formula & symmetry & case & expt. & method & remark & result \\
\hline
CaLaGaGe & Amm2 & on the lattice of CaLaGaSi & - & vdW-DF3-opt1 & - & near-Fermi-level density of states (DOS, window half-width ≈ 0.2 eV) 0.489 states/eV per atom; average Fermi velocity 3.113 10⁵ m/s \\
Ca$_2$CoPdZn & Imm2 & - & - & PET-OMat-S (machine-learned potential) & - & G$_{Hill}$ 25.51 GPa; aggregate Young's modulus Y (VRH) 67.09 GPa; Poisson's ratio ν$_H$ in the Hill approximation 0.315; longitudinal sound velocity v$_l$ (polycrystalline) 4.322 km s⁻¹; polycrystalline shear wave velocity 2.245 km s⁻¹; Debye characteristic temperature from elastic data 273.8 K \\
Sn$_2$Se$_3$Te & P3m1 & - & - & DFT (LDA) & - & near-Fermi-level density of states (DOS, window half-width ≈ 0.2 eV) 0.524 states/eV per atom \\
Pd$_3$Ag$_2$ & P4/mmm & +2% biaxial strain parallel to (001) & - & DFT (r2SCAN) & - & volume 16 Å3/atom \\
Ba$_2$SrFe$_3$O$_9$ & P$\bar{3}$m1 & - & - & HISS & - & calculated energy band gap 0.0 eV \\
CdZn$_7$S$_7$Se & P3m1 & - & - & Stillinger-Weber (force field) & - & G$_{Hill}$ 27.54 GPa; aggregate Young's modulus Y (VRH) 74.21 GPa; elastic stiffness c11 119.8 GPa; elastic stiffness c12 61.18 GPa; elastic stiffness c13 60.50 GPa; elastic stiffness c33 125.4 GPa \\
Sb$_2$Ga$_3$As$_5$ & Imm2 & - & - & revTPSS & - & calculated energy band gap 0.6 eV \\
ZrTi5S8 & Cmmm & - & - & MACE-MPA-0 (machine-learned potential) & without LO-TO splitting & highest-frequency Γ mode without LO–TO splitting 341 cm-1 \\
BeCd$_6$Te$_7$ & R3 & - & - & DFT (PBEsol) & doubtful & volume 32 Å3/atom \\
Hf$_3$TiRh$_4$Si$_4$ & P$\bar{1}$ & - & - & PET-OMAD-S (machine-learned potential) & - & G$_{Hill}$ 85.61 GPa; aggregate Young's modulus Y (VRH) 221.7 GPa; highest Γ-point phonon frequency of the simulation cell 400.6 cm-1; configurational energy (Pm ordering taken as zero) 0.837 meV/atom; Poisson's ratio ν$_H$ in the Hill approximation 0.295; longitudinal sound velocity v$_l$ (polycrystalline) 5.384 km s⁻¹ \\
Mg$_6$Te$_5$Se & C2/m & - & - & TPSSh & - & calculated direct gap E$_g$,dir 1.263 eV \\
HgZr$_2$Mo & P4/mmm & - & - & PBEsol+SOC & - & calculated energy band gap 0.0 eV \\
BaAl2O4 & P6322 & - & BaAl2O4 (P63): optical gap 6.5 eV (roughly, at 10 K, by ultraviolet excitation spectroscopy, on a powder) & PBE0 & - & calculated energy band gap 6.3 eV \\
SnSb$_3$ & Pmm2 & - & - & revTPSS & doubtful: it relaxed to a cell whose proportions differ from the given one's by over 8% & volume 29 Å3/atom \\
GaAl5P4As2 & Cm & - & - & DFT (PBEsol) & - & calculated energy band gap 1.5 eV \\
ZrScTi$_2$Ni$_8$Ga$_4$ & I4/mmm & - & - & PET-OMat-S (machine-learned potential) & - & incompressibility 152 GPa \\
Sc$_6$YInAl$_4$N$_{12}$ & Cm & - & - & TASK & - & calculated direct gap E$_g$,dir 3.460 eV \\
La$_3$CuZn$_2$CdSi$_2$ & Amm2 & - & - & DFT (r2SCAN) & - & crystal density 6.437 g/cm3; mean nearest-neighbor separation 2.836 Å; length of lattice vector a 4.498 Å; lattice parameter b 12.40 Å; c-axis lattice parameter 7.213 Å; La-site bond length averaged over the 15 nearest neighbours 3.395 Å \\
CH$_4$N$_2$Se & P4/nmm & - & - & DFT (LDA) & doubtful: it relaxed to a cell whose proportions differ from the given one's by over 8% & G$_{Hill}$ 11.51 GPa; aggregate Young's modulus Y (VRH) 30.45 GPa; elastic stiffness c11 38.63 GPa; elastic stiffness c12 15.84 GPa; elastic stiffness c13 26.05 GPa \\
InGa$_6$Sb$_7$ & R3 & - & - & DFT (PBEsol) & - & volume 29 Å3/atom \\
Cu$_3$AgZn$_2$Si$_2$S$_8$ & C2 & - & - & M08-SO & - & calculated energy band gap 4.8 eV \\
Na₃AuTe₂ & I4₁32, No. 214 & +3.6% [111] uniaxial strain, lateral dimensions fixed & - & DFT (PBEsol) & - & calculated energy band gap 2.0 eV \\
Zr$_4$NO & I4$_1$md & uniaxial [001] strain of -3%, laterally clamped & - & TPSS & - & calculated energy band gap 0.0 eV \\
Cu$_2$GaAlO$_4$ & P$\bar{3}$m1 & +0.8% biaxial strain parallel to (0001) & - & PBE0 & - & calculated direct gap E$_g$,dir 4.092 eV \\